Computed values

crystal	space group	case	experiment	theory	work function φ [eV]
PtTe	R3̄m, #166	2D sheet, 1 layer	-	rev-vdW-DF2	4.8
TiSn4S10	-	Cl substituting for S (site 1 of 5) in a sheet, 5% Cl	-	r2SCAN	5.7
InBi	-	thin film exposing the (100) face, about 10 Å thick, with P for the outermost Bi	-	LDA	4.5
CoPtGe₂(100) slab	Pmn2₁, #31	7.2 Å film	-	r²SCAN+rVV10	4.8
TiTaSi2	P-6m2	(010) surface, 7.3 Å film	-	r2SCAN	3.5
bcc Nb(111) slab	-	12.3 Å film	work function 4.36 eV (bcc, single crystal, (111) face)	PBEsol	3.9
PtIrSi₂(100) slab	Pmn2₁, #31	7.1 Å film	-	PBE+rVV10L	5.0
hcp Cu(0001) slab	P6₃/mmc, #194	19.1 Å film	Cu (Fm-3m): work function 4.7 eV (approximate value, photoelectric)	rSCAN	4.9
4H-NbSe₂	P6̄m2, #187	2D sheet, 1 layer	NbSe2 (P63/mmc): work function 5.9 eV	r2SCAN	5.6
ZrTiTe₄	P2/m, #10	2D sheet, 2 layers	-	PBE+D3(BJ)	4.9
W₃Mo₂(001) slab	C2/m, #12	10.0 Å film	-	r2SCAN	3.8
AgCuSn	-	thin film exposing the (001) face, about 13 Å thick, with Pd for the outermost Sn	-	r2SCAN	4.8